Compound  Space group  System  Functional  Remark  Result  experiment
pyrite-type ZnSe2  Pa-3  -  PBE  doubtful: it includes the strain energy of another functional's geometry  heat of formation -0.3 eV per atom  -
TiSiO4  P-3m1  -  PBEsol  -  heat of formation -2.9 eV per atom  -
ordered GaTe0.5Se0.5  P-3m1  (0001)-plane biaxial strain: +2%  MACE-MPA-0+D3(BJ) (machine-learned potential)  -  E_strain 5.502 meV per atom; mean in-plane stress σ∥ (positive = tensile) 1.591 GPa  -
Nb2Hf3C5  R-3m  external pressure of 10 GPa  PET-OMAD-S (machine-learned potential)  -  average volume per atom 11 Å³ per atom  -
BaS  P63/mmc  +2.4% uniaxial deformation along [1-100], cell otherwise fixed  PBE+D3  without LO-TO splitting  highest optical phonon frequency at Γ 224 cm-1  unstrained BaS (Fm-3m): highest zone-centre phonon = 150 cm⁻¹ (infrared reflection TO mode)
ordered LiBiSe1.5S0.5  Imm2  -  PET-MAD-S 1.6 (machine-learned potential)  -  average volume per atom 24 Å³ per atom  -
β-Ti  -  -  MACE-MPA-0 (machine-learned potential)  doubtful: the cell is unstable against strain in DFT  c11 71.16 GPa; c12 94.93 GPa; c44 31.88 GPa  -
TaSi2C3  P3m1  -  PET-OMat-S (machine-learned potential)  -  softest optical mode frequency at q = 0 (negative if unstable) 38.55 cm-1  -
Sn2Ge5C  P3m1  -  PBE  -  D(E) averaged from about 0.2 eV below to about 0.2 eV above EF 0.279 states/eV per atom  -
perovskite NiKF3  Pm-3m  -  HSEsol  -  max. atomic spin moment ms 1.746 μ_B  ordered moment = 2.2 μB (cubic, for Ni, 4.2 K)
GaP  R-3m  -  PBE0@PBE  -  theoretical band gap 2.1 eV  GaP (F-43m): band gap = 2.35 eV (an indirect gap, at 1.3 K)
B2 ZnY  -  -  r²SCAN  -  D(E) averaged from about 0.2 eV below to about 0.2 eV above EF 0.912 states/eV per atom; Fermi velocity averaged over the Fermi surface 3.749 10⁵ m/s  -
InSc2N3  C2/m  (001)-plane biaxial strain: -0.8%  LDA  -  hole effective mass (harmonic mean over directions) 0.456 mₑ; E_strain 2.156 meV per atom; mean in-plane stress σ∥ (positive = tensile) -3.644 GPa  -
VHfO4  Pmn21  -  SCAN  doubtful  hole effective mass (harmonic mean over directions) 3.784 mₑ  -
Cr2O5  Pmmn  -  rev-vdW-DF2  doubtful  heat of formation -1.9 eV per atom  -
Pb3CdO4  P4mm  -  HSE06@PBE  -  theoretical band gap 2.4 eV  -
KCuH3  Pm-3m  on the lattice of KCrH3  PBEsol  -  softest optical mode frequency at q = 0 (negative if unstable) 136.0 cm-1  -
K2NiF4-type RuSr2O4  -  +1.5% shear deformation between [100] and [001]  PBE  -  total magnetic moment per atom 0.0 μB per atom  -
Fe3MoLi4P4  Amm2  (100)-plane biaxial strain: -1%  SevenNet-l3i5 (machine-learned potential)  -  average volume per atom 14 Å³ per atom  -
InGa3O6  Cm  +0.5% biaxial strain in the (010) plane  GFN1-xTB (tight binding)  -  E_strain 0.308 meV per atom; mean in-plane stress σ∥ (positive = tensile) 0.774 GPa  -
As2S3  C2/m  -  SevenNet-l3i5+D3(BJ) (machine-learned potential)  without LO-TO splitting  highest optical phonon frequency at Γ 360 cm-1  -
Sn3Ge3Si2  P3m1  -  PET-OMat-S (machine-learned potential)  -  shear modulus (VRH average) 27.61 GPa; VRH-averaged elastic modulus E 69.71 GPa; c11 83.27 GPa; c12 27.46 GPa; c13 29.37 GPa; c33 103.8 GPa  -
alpha-Sn  -  -  PBE  -  lattice parameter along the a axis 6.653 Å; density 5.354 g/cm3; average nearest-neighbor distance ⟨dNN⟩ 2.881 Å  a = 6.47 Å (α), density = 5.75 g/cm³ (grey, diamond, 298 K)
Ni2Ru  Fm-3m  -  PET-OMat-S (machine-learned potential)  -  heat of formation 0.8 eV per atom  -